Calculations on the (110) surface of diamond-cubic tin (slab thickness 11.8 Å, H-passivated) with PBE yield a computed bandgap of 0.5 eV. Experiment gives bulk Sn (α, Fd-3m) a band gap of 0.0 eV (0 K). Calculations on Si2GeC (P-4m2) with RPBE yield a computed bandgap of 0.0 eV. With r2SCAN, we obtain for InO14Sc3Si4 (C2) a computed bandgap of 4.8 eV. With PBEsol+D3(BJ), we obtain for a 2D slab of vulcanite (copper(II) telluride) (number of layers: 2) a computed bandgap of 0.0 eV. Calculations on the (001) surface of yttrium mononitride (Fm-3m) (film 7.2 angstroms in thickness) with PBEsol yield a computed bandgap of 0.2 eV. Experiment gives bulk YN (Fm-3m) a band gap of 1.5 eV. Calculations on CuPt-ordered AlInP2 with PBE yield a computed bandgap of 1.4 eV. Measurements on Al0.5In0.5P (alloy, F-43m) find a smallest direct gap of 2.69 eV (film, 5 K). With rSCAN, we obtain for MoSeTe (P-3m1) a computed bandgap of 0.5 eV. With LDA, we obtain for a sheet of Sb2Te3 (Pnma) (1 layer) (remark: doubtful) a computed bandgap of 0.8 eV. As measured, bulk Sb2Te3 (R-3m) has a band gap of 0.28 eV. Calculations on the (110) surface of molybdenum tetraboride (Immm) (film 5.1 angstroms in thickness) with rev-vdW-DF2 yield a computed bandgap of 0.0 eV. With HSE06@PBE, we obtain for the (11-20) surface of cesium hexafluorostannate (P-3m1) (film 6.3 angstroms in thickness) a computed bandgap of 7.7 eV. With PBE, we obtain for the (100) surface of Al3N2As (Imm2) (6.6 Å film) a computed bandgap of 1.8 eV. With HSE06@PBE, we obtain for the (010) surface of BaSnS2 (P21/c) (18.0 Å film) a computed bandgap of 2.3 eV. Experiment gives bulk BaSnS2 (monoclinic, P21/c) a band gap of 2.4 eV. With PBE, we obtain for PtSSe (P-3m1) a computed bandgap of 0.0 eV. Calculations on ScAlN2 (P4/mmm) with HSE03 yield a computed bandgap of 1.6 eV. Calculations on InSn (P4/mmm) with r2SCAN yield a computed bandgap of 0.0 eV. In experiments on InSn (phase not stated), the band gap is 0 eV (a metal, no gap). With AM05, we obtain for the (11-20) surface of AlAs4Ga2In (R3m) (film 10.3 angstroms in thickness) a computed bandgap of 0.9 eV. With HSE06@PBE, we obtain for the (010) surface of strontium chloride (Pnnm) (film 16.6 angstroms in thickness) a computed bandgap of 6.4 eV. In the lab, bulk SrCl2 (Fm-3m) shows a band gap of 7.5 eV. Calculations on a 2D slab of Sb2Se2Te (R3m) (number of layers: 1) with LDA yield a computed bandgap of 0.7 eV. With HSE06@PBE, we obtain for the (010) surface of AlAs4Ga3 (Cm) (film 10.2 angstroms in thickness) a computed bandgap of 1.4 eV. Measurements on Ga0.75Al0.25As (alloy, F-43m) find a band gap of 1.81 eV (film, 300 K, direct, reflectivity). Calculations on the (11-20) surface of Al2GaInP4 (P3m1) (film 3.9 angstroms in thickness) with PBEsol yield a computed bandgap of 2.0 eV. Calculations on the (010) surface of AlAs2Ga2Sb (Imm2) (film 18.8 angstroms in thickness) with PBE+D3(BJ) yield a computed bandgap of 0.6 eV. Calculations on a 2D slab of β-gallium(II) selenide (P63/mmc) (number of layers: 2) with HSE06@PBE yield a computed bandgap of 2.4 eV. As measured, GaSe (P63/mmc) has a band gap of 3.0 eV (film, doped, 2 layers, 77 K, scanning tunnelling spectroscopy). Calculations on Ge3O8Si (P2/m) with r2SCAN yield a computed bandgap of 3.1 eV. With r2SCAN, we obtain for the (100) surface of nickel disilicide (I4/mcm) (film 11.0 angstroms in thickness) a computed bandgap of 0.0 eV.